Calculated properties

Formula & Space group & Case & measured & Functional & Remark & Computed width of the largest electronic gap close to E$_F$ [eV] & Computed occupied-unoccupied gap [eV] \\
\hline
chalcopyrite MgSiP2 & I-42d & In substituting for Si, 10% In & undoped MgSiP2 (chalcopyrite, I-42d): band gap = 2.34 eV (UV-vis-NIR transmittance) & DFT (PBEsol) & - & 1.296 & 0.000 \\
LiRuN & P63mc & Os substituting for Ru, under +1.6% of biaxial strain in the (0001) plane (on the ordered crystal's own axes), 1 in 8 & - & PBE0@PBE & doubtful: the step to a band edge, which was taken from another method's bands, may not hold here & 1.383 & 1.383 \\